monazite-type PbSeO4, (001) slab, 7.0-Å-thick slab | HISS+SOC | theoretical band gap 5.32 eV; vs experiment: bulk PbSeO4 (P21/c): band gap 4.3 eV (powder, diffuse reflectance)
InBiO2 (indium bismuth oxide) (R-3m), (10-10) slab, 8.7-Å-thick slab | DFT-LDA | theoretical band gap 0.00 eV
TaNb3N5 (Cm) | MS1 | theoretical band gap 0.00 eV
Rh4Ni intermetallic (I4/m) | optPBE-vdW | theoretical band gap 0.00 eV